monoclinic BiLaBaCl₈ (space group C2, no. 5) / AM05 / V/N 26.7 Å^3/atom
rhombohedral BiSnSbSe₄ (space group R3m, no. 160) / rev-vdW-DF2 / V/N 27.8 Å^3/atom
tetragonal Mo₃Ta₃N₄ (space group P4mm, no. 99) / PET-OMat-S (machine-learned potential) / V/N 11.8 Å^3/atom
monoclinic Rb₅KF₆ (space group C2/m, no. 12) / PET-MAD-S 1.6+D3(BJ) (machine-learned potential) / V/N 21.3 Å^3/atom
orthorhombic ZnHgMg₂O₄ (space group Amm2, no. 38) / r²SCAN / V/N 13.7 Å^3/atom
tetragonal SnSiGe₂ (space group I-42d, no. 122) / LAK / V/N 25.9 Å^3/atom
rhombohedral GaBP₂ (space group R3m, no. 160) / GGA-PBE / V/N 16.1 Å^3/atom
orthorhombic GaInSb₂ (space group Pmn2₁, no. 31) / GGA-PBEsol / V/N 31.5 Å^3/atom
rhombohedral In₂CS (space group R3m, no. 160) / PET-OMat-S (machine-learned potential) / V/N 21.5 Å^3/atom
orthorhombic Bi₂CaO₆ (space group Pmn2₁, no. 31) / MACE-MPA-0 (machine-learned potential) / V/N 15.1 Å^3/atom
orthorhombic Zn₂CdMgO₄ (space group Amm2, no. 38) / r²SCAN / V/N 13.4 Å^3/atom
scacchite (manganese(II) chloride) / rev-vdW-DF2 (remark: not the ground state) / V/N 22.4 Å^3/atom
orthorhombic Au₄InCuNi₆ (space group Pmm2, no. 25) / PET-OMat-S (machine-learned potential) / V/N 15.9 Å^3/atom
tetragonal ZnSrRb₂F₆ (space group P4/mmm, no. 123) / PBE+D4 / V/N 18.5 Å^3/atom
M'-type yttrium tantalate / GGA-PBE / V/N 12.6 Å^3/atom; vs measured: volume 12.21 Å³/atom (diffraction)
CuGaI4 (space group C2/m) / LDA / V/N 29.2 Å^3/atom; vs measured: CuGaI4 (I-4): volume 35.91 Å³/atom (diffraction)
rhombohedral In₂CTe (space group R3m, no. 160) / GGA-PBE / V/N 25.7 Å^3/atom
Co2B (space group I4/mcm) / MACE-MPA-0 (machine-learned potential) / V/N 8.6 Å^3/atom; vs measured: volume 8.85 Å³/atom (diffraction)
orthorhombic Ti₃HfO₈ (space group Immm, no. 71) / LDA+U / V/N 10.8 Å^3/atom
tetragonal Zr₂Hf₂Ba₄S₁₁O (space group I4/mmm, no. 139) / SevenNet-0 (machine-learned potential) / V/N 25.0 Å^3/atom
monoclinic SnZrTe₄ (space group P2/m, no. 10) / PBE+D3(BJ) / V/N 30.5 Å^3/atom
monoclinic NbCuO₃ (space group C2/m, no. 12) / GGA-PBE / V/N 15.7 Å^3/atom
monoclinic Zr₄SiN₃ (space group P2/m, no. 10) / PET-MAD-S 1.6 (machine-learned potential) / V/N 13.9 Å^3/atom
rhombohedral CoRuSi₂Sb₂ (space group R3m, no. 160) / SevenNet-l3i5 (machine-learned potential) / V/N 17.3 Å^3/atom
β-LiPb (space group Pm-3m) / PET-OMat-S (machine-learned potential) / V/N 22.7 Å^3/atom; vs measured: volume 21.84 Å³/atom (diffraction)
monoclinic Al₂Sc₄YN₇ (space group Cm, no. 8) / SevenNet-0 (machine-learned potential) / V/N 11.3 Å^3/atom
Ni2GeSi (space group P21/m) / GGA-PBE / V/N 13.0 Å^3/atom
ruthenium / EAM (force field) / V/N 13.6 Å^3/atom; vs measured: volume 13.57 Å³/atom (diffraction)
monoclinic TaTiSi₄ (space group P2₁/m, no. 11) / PET-MAD-S 1.6 (machine-learned potential) / V/N 14.3 Å^3/atom
GeSi2N4 (space group I-42d) / LDA / V/N 9.9 Å^3/atom
orthorhombic Co₂WVSi₂ (space group Pmc2₁, no. 26) / GGA-PBEsol / V/N 12.0 Å^3/atom
monoclinic WTaSi₄ (space group C2/m, no. 12) / GGA-PBE / V/N 14.2 Å^3/atom